Y2ScFe9 in R-3m, #166 / PBEsol / formation energy per atom -0.1 eV per atom
Rh6CuNiAl4 in I4/mmm / r²SCAN / DOS near E_F (about ±0.4 eV) 0.505 states/eV per atom / spin polarisation near the Fermi level -22.44 % / largest local spin magnetic moment μ_spin 1.091 μB
Zr2VAu in P4/mmm / MACE-MPA-0 (machine-learned potential) / wavenumber of the lowest-lying optical phonon at the Brillouin zone centre (negative if imaginary) 85.44 cm-1
ordered AlAs0.8Sb0.2 in Imm2, #44, (001) biaxial strain, ε = +2.4% / HSE06 / lattice constant a 4.179 angstrom / unit-cell edge length b 20.92 angstrom / lattice parameter c 5.634 angstrom / mass density 3.752 g/cm³ / mean NN distance 2.496 angstrom / shortest Al–X distance (X in the first shell) 2.474 angstrom
OsO4 in I-42m, #121 / sX-LDA / calculated minimum direct band gap 4.268 eV
FeIrMnGa in F-43m, #216 / r²SCAN / net spin moment 1.7 μB per atom
Zn5HgSiO8 in Immm / r²SCAN+D3(BJ) (remark: doubtful) / directionally averaged hole effective mass (harmonic mean) 0.736 mₑ
Sc4PtAg2Ga in R-3m / PBEsol / formation energy per atom -0.7 eV per atom
Rb2KAg3Sb2 in R-3m, #166, (10-10) biaxial strain, ε = +2% / PBEsol / mean atomic volume 33 Å³ per atom
ordered Zr0.5Ti0.5O2 in Pmmm, #47 / r²SCAN (remark: doubtful) / electron effective mass m* 0.96 mₑ
SrTi2O4 in Cmcm, #63 / r²SCAN / mass density 5.137 g/cm³ / mean NN distance 2.075 angstrom / lattice constant a 3.194 angstrom / unit-cell edge length b 9.800 angstrom / lattice parameter c 10.22 angstrom / average distance from the Sr site to its 6 nearest neighbors 2.492 angstrom
SrHfO3 in P6_3mc, #186, at 15 gigapascals / WC / calculated minimum direct band gap 2.319 eV; vs experimental value: SrHfO3 (Pnma): band gap 6.1 eV (film, spectroscopic ellipsometry)
Co3RuNi4Si4 in P-1, #2, (100) biaxial strain, ε = +2% / PBEsol / calculated band-gap energy 0.0 eV
PtS2O6F2 in P-3, #147 / LDA / formation energy per atom -1.3 eV per atom
TaCoSe5 in Cmcm, #63 / r²SCAN+rVV10 / mass density 7.235 g/cm³ / mean NN distance 2.419 angstrom / lattice constant a 3.385 angstrom / unit-cell edge length b 12.30 angstrom / lattice parameter c 14.00 angstrom / mean first-shell distance at the Se site 2.416 angstrom
Ti3Fe3CN5 in P3m1, #156 / PET-OMat-S (machine-learned potential) (remark: without LO-TO splitting) / maximum zone-center phonon frequency (no LO-TO splitting) 711 cm-1
TaNb2VN4 in Pmm2, #25, (001) biaxial strain, ε = +3% / PET-OMAD-S+D3(BJ) (machine-learned potential) / mean atomic volume 10 Å³ per atom
TiMoRu2 in P4/mmm, #123, (100) biaxial strain, ε = +1.6% / WC / average electron speed at the Fermi level 4.320 10⁵ m/s / strain energy E_s 10.81 meV/atom / average in-plane normal stress (+ tensile, − compressive) 7.248 GPa
Pd5PbP in P4/mmm, #123 / HSE06 / calculated band-gap energy 0.0 eV
Hf3W2C2N3 in R3m / MACE-MPA-0 (machine-learned potential) / formation energy per atom -1.0 eV per atom
LaTaN2O in P2_1/c, #14 / PBEsol / mean atomic volume 13 Å³ per atom
ordered LaHg3Si0.5Ge0.5 in Amm2, #38 / HSE06 / formation energy per atom -0.4 eV per atom
IrSeBr in Pmmn, #59, at 2 gigapascals / r²SCAN+rVV10 / calculated band-gap energy 0.0 eV
LiScTi2O6 in R3 / r²SCAN+rVV10 (remark: doubtful: it includes the strain energy of another functional's geometry) / formation energy per atom -3.4 eV per atom